{"formula": "rhombohedral VSr5Sb4", "sg": "R3, No. 146", "xc": "r²SCAN", "computed band gap [eV]": 0.22}
{"formula": "triclinic Bi4O7", "sg": "P-1, No. 2", "xc": "HSE06 with spin-orbit coupling", "computed band gap [eV]": 2.14, "lab value": "band gap = 1.82 eV (powder, UV-vis diffuse reflectance)"}
{"formula": "GaP3N6", "sg": "C2/c", "xc": "r2SCAN+rVV10", "computed band gap [eV]": 3.85}
{"formula": "triclinic Nb2CuBr2F12", "sg": "P-1, No. 2", "xc": "HSE", "computed band gap [eV]": 2.83}
{"formula": "cubic Mg2Sb2O7", "sg": "Fd-3m, No. 227", "xc": "HSE", "computed band gap [eV]": 3.13}
{"formula": "tetragonal Co2FeLu3C3", "sg": "P-4m2, No. 115", "xc": "r²SCAN", "computed band gap [eV]": 0.00}
{"formula": "Ca2SnS4", "sg": "Cmmm", "xc": "DD-r2SCANH with spin-orbit coupling", "computed band gap [eV]": 2.65, "lab value": "Ca2SnS4 (orthorhombic): band gap = 2.32 eV"}
{"formula": "orthorhombic SbN", "sg": "Pca21, No. 29", "xc": "SCAN", "computed band gap [eV]": 1.66}
{"formula": "monoclinic SnFe2CdAg4O8", "sg": "C2/m, No. 12", "xc": "HSE", "computed band gap [eV]": 1.83}
{"formula": "BaAu3GaS4", "sg": "Pc", "xc": "r²SCAN", "computed band gap [eV]": 2.49}
{"formula": "rhombohedral Cr3KCs2H12", "sg": "R-3m, No. 166", "xc": "HSE", "computed band gap [eV]": 3.33}
{"formula": "β-NbO5P", "sg": "Pnma, No. 62", "xc": "r²SCAN", "computed band gap [eV]": 2.78}